First-principles data

formula, space group, case, method, remark, result, measured
SrBaTe4O12, #38, -, r²SCAN, -, electron effective mass 1.13 m₀, -
GaAlSc4Y2N8, #1, -, PET-MAD-S 1.6 (machine-learned potential), -, bulk elastic modulus 172 GPa, -
CaZnF4, I41/a, "neutral Zn vacancy, 24-atom cell", GGA-PBEsol, -, net spin magnetisation per cell 2 μB; largest on-site spin moment 0.170 μB, -
Cs4NF, #12, "(010) facet, 9.0 Å thin film", GGA-PBE, -, calculated band gap 0.0 eV, -
ordered Ge1.5Si1.5N4, #174, "C-on-N substitution (next to 3 Si), substituted fraction x = 1/16", AM05, -, net spin magnetisation per cell 0.999 μB; largest on-site spin moment 0.352 μB, -
rutile (titanium dioxide), -, "(001) facet, 7.4 Å thin film", GGA-PBEsol, -, average nearest-neighbour interatomic distance 1.868 angstrom; slab thickness d between the centres of the outermost atoms 5.913 angstrom; closest atom–atom distance 1.805 angstrom, -
CoFe3, -, "(010)-cut slab, approximately 8 Å thick, {110} in cubic notation", GGA-PBE, -, a 2.839 angstrom; lattice constant b 8.057 angstrom; average nearest-neighbour interatomic distance 2.427 angstrom; vertical distance between the top and bottom atoms 6.080 angstrom, -
TaAsP, -, "(100)-cut slab, about 12 Å thick, orientation given in the ordered crystal's axes, with antimony in place of the outermost arsenic", GGA-PBEsol, -, average nearest-neighbour interatomic distance 2.560 angstrom; vertical distance between the top and bottom atoms 10.71 angstrom; nearest-neighbour distance from a substitution site to the rest of the slab 2.973 angstrom, -
iron monoboride (FeB), #63, "(001) facet, 5.9 Å thin film", GGA-PBE, -, E_surf 3.0 J m-2, -
Al4GaInAs6, #3, "neutral missing As atom (next to 2 Al, 1 Ga and 1 In), calculated in a cell of 24 atoms", r²SCAN, doubtful, net spin magnetisation per cell 0.331 μB; largest on-site spin moment 0.032 μB, -
ZrHf2S3Se3, -, "neutral S antisite on the Se site (next to 1 Hf and 2 Zr) in a sheet, calculated in a cell of 27 atoms", GGA-PBEsol, -, VBM depth below vacuum 5.8 eV, -
SnCdSb2, #160, "(11-20) facet, 7.1 Å thin film", GGA-PBE, -, average nearest-neighbour interatomic distance 2.828 angstrom; slab thickness d between the centres of the outermost atoms 5.422 angstrom; closest atom–atom distance 2.789 angstrom, -
AuPt, #123, "neutral missing Pt atom, calculated in a cell of 32 atoms", PW91, doubtful, density of states N(E) averaged over approximately E_F ± 0.4 eV 0.780 states/eV per atom, -
CdZnFe2Na4As4, #121, -, GGA-PBEsol, not the ground state, atomic volume 20 A^3/atom, -
MnBiSbTe4, -, sheet, LDA, -, electron affinity χ 4.5 eV, -
NiPtFe, #156, "(11-20) facet, 4.0 Å thin film", GGA-PBE, -, magnetic moment per atom 1.4 μB/atom, -
Pb8SeS3Te4, R-3m, -, GGA-PBEsol, -, electron effective mass 0.12 m₀, -
Bi3SbTe6, Cm, "sheet, 1 layer", PBEsol+D3, -, calculated minimum direct energy gap 1.150 eV, -
ordered Ga0.5Al0.5Sb, #6, "Si-on-Ga substitution (site 2 of 3), substituted fraction x = 1/6", r²SCAN, -, substitutional energy 1.5 eV, -
ordered GaSe0.75S0.25, #156, "neutral S antisite on the Se site (site 2 of 3), biaxial ε_∥ = +2% on (0001), 32 atoms/cell", HSE06+D3(BJ), -, calculated HOMO-LUMO energy gap ΔE_HL 1.327 eV, -
2H-aluminum phosphide, -, "neutral H at an interstitial site, calculated in a cell of 36 atoms", GGA-PBE, -, calculated maximum gap around the Fermi energy 1.845 eV; calculated HOMO-LUMO energy gap ΔE_HL 0.000 eV, "undoped AlP (F-43m): band gap = 2.52 eV (0 K, indirect)"
Zn3CdSSe3, #160, -, LDA, -, a 7.910 angstrom; cell parameter along the c axis 9.729 angstrom, -
ordered MoSe1.75Te0.25, #156, "neutral Te antisite on the Mo site (site 4 of 4), calculated in a cell of 48 atoms", LDA, -, net spin magnetisation per cell 0.089 μB; largest on-site spin moment 0.027 μB, -
CsNaBeF4, P63, -, GGA-PBEsol, -, E_f -3.0 eV per atom, -
palladium diselenide (PdSe2), #205, -, GGA-PBEsol, -, density of states N(E) averaged over approximately E_F ± 0.4 eV 0.568 states/eV per atom, -
GeBiSbTe4, -, "neutral missing Sb atom in a sheet, calculated in a cell of 28 atoms", RPBE, -, calculated maximum gap around the Fermi energy 0.675 eV; calculated HOMO-LUMO energy gap ΔE_HL 0.000 eV, -
PrCd3, #225, -, SCAN, not the ground state, density of states N(E) averaged over approximately E_F ± 0.4 eV 1.233 states/eV per atom; spin polarisation of the electronic states near the Fermi level 77.63 %; largest on-site spin moment 2.159 μB, -
alpha-germanium selenide, -, -, HSE06@PBE, -, calculated band gap 1.1 eV, band gap = 1.2 eV (optical)
silver indium selenide (AgInSe2), #129, "(100) facet, 5.9 Å thin film", GGA-PBEsol, -, E_surf 0.6 J m-2, -
MgGeSSe, #160, "neutral missing Se atom, supercell size: 28 atoms, reference: pure elements", PET-OMat-S (machine-learned potential), -, ΔE_f 2.4 eV, -
YCo5, P6/mmm, -, LDA, -, density of states N(E) averaged over approximately E_F ± 0.4 eV 1.368 states/eV per atom; spin polarisation of the electronic states near the Fermi level -69.81 %; largest on-site spin moment 1.487 μB, "ordered moment = 1.72 μB (for Co, polarized neutron diffraction)"
ordered Mg0.75Zn0.25O, #47, -, HSE06@PBE, -, calculated maximum gap around the Fermi energy 4.915 eV; calculated HOMO-LUMO energy gap ΔE_HL 4.915 eV, -